First-principles data

CoAl (space group P213), +2.4% shear strain between [110] and [001] by PET-OMAD-S (machine-learned potential) -> energy relative to the unstrained cell 1.431 meV/atom, shear stress 1.661 GPa
B3Al5N8 (space group Pm, No. 6) by PBEsol (remark: doubtful) -> mean electron mass 0.88 electron masses
hexagonal close-packed tin by GFN1-xTB (tight binding) -> volume 20.0 Å³ per atom [measured: Sn (I41/amd): volume 27.05 Å³/atom (diffraction)]
Mg2SnGeO6 (space group R3, No. 146), -1% biaxial strain in the (11-20) plane by rigid-ion Morse (force field) -> energy relative to the unstrained cell 2.468 meV/atom, mean in-plane stress, positive in tension -3.872 GPa
SrNiAlO4 (space group C2, No. 5) by PBE+U -> lattice constant a 9.062 Å, lattice constant b 5.174 Å, lattice constant c 8.590 Å, β of the conventional cell 93.50 °
B2 cesium bromide by r2SCAN -> melting point 744.2 K [measured: melting point 909.2 K]
In3Ge2 (space group C2/m) by PBE -> density of states within about 0.2 eV of the Fermi level 0.443 states/eV per atom
RhCu2Al3 (space group Fmm2) by r2SCAN -> longest distance from Cu to its first shell of neighbours 2.697 Å